Calculated properties

- TiSiO4 in C2, N substituting for O (site 5 of 5), 12.5% N: PBEsol calculated largest Eg near the Fermi energy 2.519 eV, calculated energy gap between occupied and unoccupied states 0.000 eV
- Li4Ag2PbBi in R3m, (11-20) surface, 4.7 Å thick film: PBEsol average nearest-neighbor distance 2.717 angstrom, distance between the top and bottom atomic planes of the slab 2.907 angstrom, minimum interatomic distance 2.675 angstrom
- Ga2TeSe in P-6m2, point defect V_Se[0], 32-atom simulation cell, with respect to the elemental phases: LDA (remark: doubtful: it includes the strain energy of another functional's geometry) ΔEf 3.21 eV
- A-type scandium sesquioxide: PBE (remark: doubtful: it includes the strain energy of another functional's geometry) formation enthalpy -3.42 eV per atom; vs experiment: Sc2O3 (Ia-3): formation enthalpy -1910.6 kJ/mol
- trigonal Te in P3221, (0001) surface, 17.9 Å film: r2SCAN electron work function 4.82 eV; vs experiment: Te (P3121): work function 4.95 eV
- Hf2Ta3C5 in C2/m, point defect S_C (next to 6 Hf), 1/15 substitution: PW91 (remark: doubtful: it includes the strain energy of another functional's geometry) substitution energy 0.20 eV
- InAlPAs in R3m, (11-20) surface, 8.1 Å film: PET-OMat-S (machine-learned potential) γ_surf 0.63 J/m²
- Sn2GeSi in R3m: PBEsol (remark: doubtful: it includes the strain energy of another functional's geometry) formation enthalpy 0.08 eV per atom